DFT-PBE predicts that CoGa3 (space group P42/mnm) has a mean atomic volume of 16 Å³/atom. In experiments on it, the volume is 15.64 Å³/atom (diffraction).
PET-MAD-S 1.6 (machine-learned potential) predicts that NbO2 (space group I41/amd) (+0.5% uniaxial strain along [110]) has a mean atomic volume of 12 Å³/atom. As measured, unstrained NbO2 (I41/a) has a volume of 11.59 Å³/atom (diffraction).